Calculated properties

1. hexagonal Pt2Ge (P6_3/mmc), at 4.5 GPa: optB86b-vdW near-Fermi-level density of states (DOS, window half-width ≈ 0.2 eV) 0.582 states/eV per atom
2. tetragonal Cs2LiInCl6 (P4/mmm), +3.6% [110] uniaxial strain: DFT-PBEsol E_strain 4.085 meV per atom, applied uniaxial stress (σ > 0 for tension) 1.325 GPa
3. Zn3CdS2SeTe (Cm), +1.5% biaxial strain in the (001) plane: DFT-PBEsol E_strain 3.102 meV per atom, mean in-plane stress σ_∥ (positive = tensile) 1.519 GPa
4. trigonal In2Ga2S2TeSe (P3): rev-vdW-DF2 (remark: doubtful: it includes the strain energy of another functional's geometry) energy difference ΔE with respect to the P31m ordered configuration -0.244 meV per atom
5. zinc-blende AlN, +1% [001] uniaxial strain: DFT-PBE (remark: without LO-TO splitting) top zone-centre optical mode 638 cm-1 [measured: AlN (F-43m): highest zone-centre phonon 646 cm⁻¹ (film, infrared spectroscopic ellipsometry)]
6. orthorhombic Nd3NiGe2 (Pnma): DFT-PBE a-axis lattice constant 11.80 angstrom, b lattice parameter 4.285 angstrom, lattice constant c 11.72 angstrom
7. InSbNi2O6 (R3): PBE+U maximum local spin moment 1.770 μ_B [measured: ordered moment 1.89 μB (trigonal corundum-related Ni3TeO6 type, for Ni, 1.7 K, neutron powder diffraction)]
8. tetragonal ZrGeO4 (P-4m2): DFT-r2SCAN (remark: doubtful) hole eff. mass (directional harmonic avg.) 1.592 m_e